- cubic Sr2NiMoO6 (strontium nickel molybdate) (Fm-3m, #225): DFT-r2SCAN maximum spin magnetic moment on a single atom 1.665 Bohr magnetons [expt.: Sr2NiMoO6 (I4/m): ordered moment = 1.92 μB (for Ni, 2 K, neutron powder diffraction)]
- cubic F6Li3Mo (Fm-3m, #225), at 15 GPa: rSCAN maximum spin magnetic moment on a single atom 2.558 Bohr magnetons
- Mn2ZnO4 (I41/a): DFT-PBEsol (remark: not the ground state) maximum spin magnetic moment on a single atom 3.163 Bohr magnetons
- cubic Ba2IrO6Sr (Fm-3m, #225): PW91 maximum spin magnetic moment on a single atom 1.449 Bohr magnetons
- fergusonite gadolinium orthoniobate: PBE+U maximum spin magnetic moment on a single atom 6.840 Bohr magnetons
- tetragonal CuF8FeNa4 (I4/mcm, #140): DFT-r2SCAN maximum spin magnetic moment on a single atom 3.780 Bohr magnetons
- hexagonal Ag3CoNa3O4 (P6_3mc, #186): PBE+U maximum spin magnetic moment on a single atom 2.590 Bohr magnetons
- rhombohedral MgNiO2 (R-3m, #166), +2.4% biaxial strain in the (0001) plane, other dimensions held: PW91 maximum spin magnetic moment on a single atom 1.549 Bohr magnetons
- Sb2Co2Ga2O9 (Pbam): DFT-r2SCAN maximum spin magnetic moment on a single atom 0.000 Bohr magnetons
- InCrBr3 (P21/c), -1% biaxial strain in the (001) plane: rev-vdW-DF2 maximum spin magnetic moment on a single atom 3.641 Bohr magnetons, E_strained − E_unstrained 0.499 meV per atom, average in-plane stress (tensile positive) -0.250 GPa
- tetragonal O8Sr2V3Y (P4/mmm, #123): PBE+U maximum spin magnetic moment on a single atom 1.870 Bohr magnetons
- orthorhombic MoNbO5 (Amm2, #38), -2.25% biaxial strain in the (001) plane: DFT-PBE (remark: doubtful) maximum spin magnetic moment on a single atom 0.181 Bohr magnetons
- rhombohedral ordered EuIn0.5Al1.5 (R-3m, #166): SCAN maximum spin magnetic moment on a single atom 6.647 Bohr magnetons
- tetragonal CaO6PbV2 (P4/mmm, #123): DFT-PBE (remark: doubtful) maximum spin magnetic moment on a single atom 0.356 Bohr magnetons
- tetragonal Al2Mn6Y3 (I-42m, #121): DFT-PBE maximum spin magnetic moment on a single atom 2.980 Bohr magnetons
- ScV6GaGe5 (P-6m2): DFT-PBE maximum spin magnetic moment on a single atom 0.000 Bohr magnetons
- Ca2MnP2 (Cm): DFT-PBE maximum spin magnetic moment on a single atom 3.960 Bohr magnetons
- cubic Cs2F6MoNa (Fm-3m, #225), +1.2% biaxial strain in the (111) plane: DFT-PBEsol maximum spin magnetic moment on a single atom 2.515 Bohr magnetons
- orthorhombic NbO8Ti2Zr (Imm2, #44): LAK maximum spin magnetic moment on a single atom 0.363 Bohr magnetons
- tetragonal Ba2NbO6V (P4/mmm, #123), -1.5% uniaxial strain along [001]: MS2 (remark: doubtful) maximum spin magnetic moment on a single atom 1.583 Bohr magnetons
- monoclinic Li4Mn5Ni3O16 (Cm, #8): DFT-r2SCAN maximum spin magnetic moment on a single atom 3.090 Bohr magnetons
- monoclinic F10Mg2NiSr2 (C2/m, #12): PBE+U maximum spin magnetic moment on a single atom 1.840 Bohr magnetons
- orthorhombic HfO8Ti2V (Pmm2, #25): PBEsol+U maximum spin magnetic moment on a single atom 1.031 Bohr magnetons
- cubic C6Ge2Mn21 (Fm-3m, #225): DFT-PBE maximum spin magnetic moment on a single atom 1.560 Bohr magnetons
- tetragonal Sr3Ru2O7 (SRO327) (I4/mmm, #139): DFT-PBEsol (remark: doubtful) maximum spin magnetic moment on a single atom 1.165 Bohr magnetons
- MnVO4 (Imma): PBE+U maximum spin magnetic moment on a single atom 3.820 Bohr magnetons
- Cs2K2Co2O5 (P21/c): DFT-r2SCAN maximum spin magnetic moment on a single atom 2.770 Bohr magnetons
- orthorhombic F7Rb2V (Pmmn, #59): DFT-r2SCAN maximum spin magnetic moment on a single atom 0.000 Bohr magnetons
- CoBr2 (cobaltous bromide), 2D slab, +2.4% uniaxial strain along a shortest lattice vector, other dimensions held: optB88-vdW maximum spin magnetic moment on a single atom 2.395 Bohr magnetons
- PtS2Se2V, 2D slab: DFT-HSE06 maximum spin magnetic moment on a single atom 1.653 Bohr magnetons
- KMn4F13 (I-4): DFT-r2SCAN maximum spin magnetic moment on a single atom 3.780 Bohr magnetons
- rhombohedral CsNiO9P3 (R3, #146): optB86b-vdW+U maximum spin magnetic moment on a single atom 1.827 Bohr magnetons